Calculations on N on O's site in InRhV2O8 [Pmma] with DFT-r2SCAN yield a room-temperature width of the acceptor's emission band of 0.41 eV and a defect's Huang-Rhys factor of 5.1. With r2SCAN+rVV10, we obtain for ScYS3 (1 0 0) [Pnma] a surface energy of 1.00 J/m2. Calculations on Pb2SiO5 [C2/c] with r2SCAN+rVV10 yield a formation energy of -1.85 eV/atom. Calculations on TaIrPd2 [R-3m] with DFT-r2SCAN yield a computed band gap of 0.00 eV. Calculations on BeRh2H2 [I4/mmm] with DFT-PBE yield a density of 8.57 g/cm³, an energy above competing phases of 41 meV/atom, a cohesive energy of 4.14 eV/atom and a states at Fermi level of 0.40 per eV per atom. With DFT-r2SCAN, we obtain for ZnIr3 [Pmmn] a density of 18.98 g/cm³, an energy above competing phases of 119 meV/atom, a cohesive energy of 5.71 eV/atom and a states at Fermi level of 0.71 per eV per atom. With DFT-r2SCAN, we obtain for Ba3Si6O12N2 [P-3] a density of 4.18 g/cm³, an energy above competing phases of -14 meV/atom and a cohesive energy of 6.31 eV/atom. With DFT-r2SCAN, we obtain for TcCoAl4 [Cmmm] a density of 5.47 g/cm³, a cohesive energy of 4.68 eV/atom and a states at Fermi level of 0.055 per eV per atom. With r2SCAN+rVV10, we obtain for AsPSe3 [P21/c] a formation energy of -0.10 eV/atom. With r2SCAN+rVV10, we obtain for HgMgRb4F8 [Cmmm] a computed band gap of 3.95 eV. Calculations on the (110) surface of Sr3Sn2O7 [I4/mmm] with DFT-r2SCAN yield a surface energy of 1.20 J/m2. Calculations on Th2N2Te [P-3m1] (compare: structure) with DFT (LDA) yield a volume in LDA of 20.92 Å³ per atom and a formation energy in LDA of -1.933 eV per atom. Measurements on Th2N2Te (I4/mmm) find a volume of 21.81 Å³/atom (diffraction).